Calculated properties

Within r²SCAN+rVV10, ZnCdCa2O2S2 (P3m1) is found to have an elastic-constant Debye temperature TD of 368.8 K.
TiRhAgSn (F-43m) was studied in PBEsol, where its ΔEf equals -0.36 eV/atom.
Within PBEsol, RuNiCu (Imm2) (at 10 GPa) is found to have a mean atomic volume of 11.4 Å3/atom.
Cu4Ni3Co (P4mm) was studied in PBEsol+SOC, where its mean density of states in a window of roughly ±0.2 eV centred on EF equals 0.912 states/eV per atom, its max. atomic spin moment ms equals 1.661 μB and its largest magnitude of the atomic orbital moment μL equals 0.104 μB.
Within HSE12s, AlGa3PAs3 (P3m1) is found to have a computed band gap of 1.72 eV.
Within PET-OMAD-S (machine-learned potential), AgAlTiSe4 (I-4) (remark: without LO-TO splitting) is found to have a top zone-centre optical mode of 346 cm^-1.
MnLa2CdO6 (R-3) was studied in PBEsol, where its lowest q = 0 optical phonon frequency ν_opt (minus sign if imaginary) equals 96.99 cm^-1.
Within HSE06, Sn3TiS7Se (R3m) (+1% uniaxial deformation along [0001]) is found to have an electron effective mass of 0.49 mₑ.
Within PBEsol, LuOH (F-43m) is found to have a mass per unit volume of 9.468 g/cc, a mean nearest-neighbour distance of 2.220 angstrom, a cell length a of 5.126 angstrom and a ⟨d⟩ from the Lu site to its 8 NNs of 2.220 angstrom. Measurements on it find a = 5.172 Å (X-ray powder diffraction).
Within HSE06, Al5Pt2Ir3 (P4/mmm) ((001)-plane biaxial strain: +1%) is found to have a computed band gap of 0.00 eV.
NiPt2Mg (P4/mmm) (alternating spin-up and spin-down (001) planes) was studied in PBEsol, where its cell length a equals 3.895 angstrom, its lattice constant c equals 3.662 angstrom, its mass per unit volume equals 14.14 g/cc and its mean nearest-neighbour distance equals 2.673 angstrom.
Ru2Ag3NiIr (Cm) was studied in PBEsol, where its mean density of states in a window of roughly ±0.2 eV centred on EF equals 1.195 states/eV per atom, its spin polarisation in the vicinity of the Fermi level equals -4.67 % and its max. atomic spin moment ms equals 0.512 μB.
MnTa2 (I4/mmm) was studied in PBEsol, where its mean atomic volume equals 15.2 Å3/atom.
In6CoLa (P4/mmm) was studied in r2SCAN, where its elastic modulus C33 equals 97.57 GPa, its elastic modulus C44 equals 32.15 GPa, its Hill-averaged Poisson ratio equals 0.295, its speed of sound (longitudinal, polycrystalline) equals 3.788 km s⁻¹, its polycrystalline transverse sound velocity equals 2.044 km s⁻¹ and its elastic-constant Debye temperature TD equals 234.8 K.
Within r2SCAN, In2CuKSe4 (I-42m) is found to have a mass per unit volume of 4.559 g/cc, a mean nearest-neighbour distance of 2.577 angstrom, a cell length a of 6.127 angstrom, a lattice constant c of 12.58 angstrom and a ⟨d⟩ from the K site to its 4 NNs of 3.031 angstrom.
Within r2SCAN, CdZnCu2La2 (P-3m1) is found to have a mean density of states in a window of roughly ±0.4 eV centred on EF of 0.760 states/eV per atom.
Cu4Si (I4/m) was studied in HSE06, where its B0 equals 138 GPa.
Within MACE-MPA-0 (machine-learned potential), Zn3Mg3P4 (P-43m) is found to have a mean atomic volume of 19.9 Å3/atom.
FeNb8 (Fmmm) (at 8 GPa) was studied in WC, where its mean density of states in a window of roughly ±0.2 eV centred on EF equals 0.953 states/eV per atom.
Within PBEsol, SnAu (Immm) is found to have a ΔEf of -0.15 eV/atom. When SnAu (Δ, P63/mmc) is measured, the formation enthalpy is -30.45 kJ/mol (273 K).
Within PBEsol, AlIn5P5Sb (Pmm2) (remark: doubtful: the gap is so narrow that the bands may be inverted) is found to have a harmonic average of the effective mass of holes over crystal directions of 0.106 mₑ.
Within PET-MAD-S 1.6 (machine-learned potential), BaCaPt (P4/nmm) is found to have a B0 of 38 GPa.
Within r2SCAN, Cu6ZrY2 (P6/mmm) is found to have a mean atomic volume of 17.1 Å3/atom.
Within PBEsol, ZrRuCoGa (F-43m) is found to have a mean density of states in a window of roughly ±0.2 eV centred on EF of 0.148 states/eV per atom, a Hill shear modulus of 90.36 GPa, a VRH-averaged elastic modulus E of 235.8 GPa, an elastic modulus C11 of 317.5 GPa, an elastic modulus C12 of 143.6 GPa and an elastic modulus C44 of 92.69 GPa.